{"formula": "CsBiF6", "sg": "R-3", "case": "(11-20) surface, 12.0 Å film", "xc": "PBE", "EA [eV]": 6.62}
{"formula": "MoSSe", "sg": "P-6m2", "case": "As substituting for Se, 1 in 8", "observed": "MoSSe (Janus 1H monolayer, P3m1): optical gap = 1.75 eV (monolayer, 77 K, photoluminescence)", "xc": "LDA", "computed largest gap near E_F [eV]": 0.398, "computed gap between the highest occupied and lowest unoccupied levels [eV]": 0.000}
{"formula": "In3NPAs", "sg": "P3m1", "case": "(11-20) surface, 7.9 Å film", "xc": "LDA", "remark": "doubtful: it includes the strain energy of another functional's geometry", "surface energy [J/m2]": 0.52}
{"formula": "platinum disulphide", "sg": "P-3m1", "case": "atomically thin sheet, 3 layers", "xc": "HSE03", "computed minimum vertical band gap [eV]": 1.599}
{"formula": "SrSi2", "sg": "P4132", "case": "(001) surface, 6.6 Å film", "xc": "r2SCAN+D3(BJ)", "electron work function [eV]": 3.44}
{"formula": "Fe2Co", "sg": "Cmme", "case": "(110) surface, 5.8 Å film", "xc": "MEAM (force field)", "surface energy [J/m2]": 2.37}
{"formula": "NaPb2LaTi4O12", "sg": "P-42m", "xc": "PBE", "cell volume per atom [A^3/atom]": 12.2}
{"formula": "fcc indium metal", "case": "(001) face, 12.0 Å film", "observed": "In (I4/mmm): mean surface energy = 0.6 J/m²", "xc": "PW91", "remark": "doubtful: it includes the strain energy of another functional's geometry", "surface energy [J/m2]": 0.28}
{"formula": "lanthanum sesquioxide", "sg": "P-3m1", "case": "(0001) face, 5.9 Å film", "observed": "La2O3 (P-3m1): electron affinity = 1.9 eV", "xc": "r2SCAN", "EA [eV]": 1.39}
{"formula": "Hf5ZrC2N4", "sg": "Cmmm", "xc": "PET-MAD-S 1.6 (machine-learned potential)", "Voigt–Reuss–Hill shear modulus [GPa]": 157.6, "Hill-averaged Young's modulus [GPa]": 381.2, "highest Gamma-point phonon wavenumber of the calculated cell [1/cm]": 585.4, "enthalpy of mixing ΔH_mix from the I4/mmm end members Zr3CN2 and Hf3CN2 [meV per atom]": 3.187}
{"formula": "zirconium titanate", "sg": "P2_1/m", "case": "(010) face, 3.6 Å film", "observed": "bulk ZrTiO4 (alloy, Pbcn): band gap = 3.65 eV (diffuse reflectance at room temperature)", "xc": "PBEsol", "computed bandgap [eV]": 3.52}
{"formula": "CdZnSeTe", "sg": "P3m1", "case": "(11-20) surface, 4.3 Å film", "xc": "PBE", "ionization potential (IP) [eV]": 5.72}
{"formula": "Mo3Co3Ge2Si2", "sg": "Pm", "xc": "PBEsol", "D(E) averaged from about 0.4 eV below to about 0.4 eV above E_F [states/eV per atom]": 0.874}
{"formula": "CsKNa8Ba2", "sg": "P3m1", "xc": "PET-MAD-S 1.6 (machine-learned potential)", "formation enthalpy [eV/atom]": 0.01}
{"formula": "NbSiC2", "sg": "P-4m2", "case": "P-for-C substitution (PC), 1 in 16", "xc": "PBEsol", "D(E) averaged from about 0.4 eV below to about 0.4 eV above E_F [states/eV per atom]": 0.487}
{"formula": "zinc blende gallium mononitride", "case": "(110) face, 9.7 Å film", "xc": "Tersoff (force field)", "surface energy [J/m2]": 2.04}
{"formula": "Sr4Sn2BiSbP4", "sg": "Fmm2", "case": "Ca substituting for Sr (next to 5 P and 1 Sn), 1 in 8", "xc": "PBE", "D(E) averaged from about 0.4 eV below to about 0.4 eV above E_F [states/eV per atom]": 0.305}
{"formula": "aluminium arsenide", "case": "(110)-oriented slab, about 12 Å thick", "xc": "PBE0@PBE", "EA [eV]": 3.77}
{"formula": "zinc metasilicate", "sg": "P-1", "case": "neutral O monovacancy (VO) (site 2 of 3), 30-atom cell, from the pure elements", "xc": "PBE", "remark": "doubtful: it includes the strain energy of another functional's geometry", "formation energy [eV]": 4.93}
{"formula": "PtPdSi2", "sg": "Pmn2_1", "case": "(100) face, 3.6 Å film", "xc": "PBEsol", "electron work function [eV]": 4.94}
{"formula": "In6Al2SbAs7", "sg": "Amm2", "xc": "AM05", "formation enthalpy [eV/atom]": -0.24}
{"formula": "Hf3AlC", "sg": "Cmcm", "xc": "PBE", "computed bandgap [eV]": 0.00}
{"formula": "Pb3S2Se", "sg": "I4/mmm", "case": "neutral Se monovacancy (VSe), 30-atom cell", "xc": "PBE", "computed largest gap near E_F [eV]": 0.293, "computed gap between the highest occupied and lowest unoccupied levels [eV]": 0.112}
{"formula": "AlIn3Sb2As2", "sg": "Cmm2", "xc": "PBEsol", "cell volume per atom [A^3/atom]": 29.9}
{"formula": "Re2Cr", "sg": "P-3m1", "case": "(0001) face, 19.7 Å film", "xc": "PW91", "remark": "doubtful: it includes the strain energy of another functional's geometry", "surface energy [J/m2]": 2.18}
{"formula": "AuAg", "sg": "Pmmn", "case": "(010) face, 8.1 Å film", "xc": "PBE+D3(BJ)", "electron work function [eV]": 4.60}
{"formula": "Sc3Al2GaN6", "sg": "C2/m", "xc": "PBEsol", "effective mass of electrons [m0]": 0.23}
{"formula": "In5Sb4Bi", "sg": "Cm", "case": "Pb-for-In substitution (PbIn) (site 1 of 5), 1 in 15", "xc": "PBEsol", "a [Å]": 8.100, "lattice parameter b [Å]": 4.674, "cell length c [Å]": 19.10, "doped-site bond distance d_avg, averaged over the 4 nearest neighbours [Å]": 2.955, "change in average atomic volume [%]": 1.154}
{"formula": "Ru2GeSi", "sg": "P2_1", "case": "(100) face, 14.3 Å film", "xc": "PBEsol", "surface energy [J/m2]": 2.06}
{"formula": "Ba2WTeO8", "sg": "I-4", "xc": "PBEsol", "low-frequency dielectric constant": 10.2}
{"formula": "NbMoN2", "sg": "P-6m2", "xc": "PBEsol", "a [Å]": 2.932, "cell length c [Å]": 5.447}
{"formula": "tungsten digermanide", "sg": "I4/mmm", "case": "neutral H in an interstitial position (H_i), 48-atom cell", "xc": "optB88-vdW", "D(E) averaged from about 0.4 eV below to about 0.4 eV above E_F [states/eV per atom]": 0.266}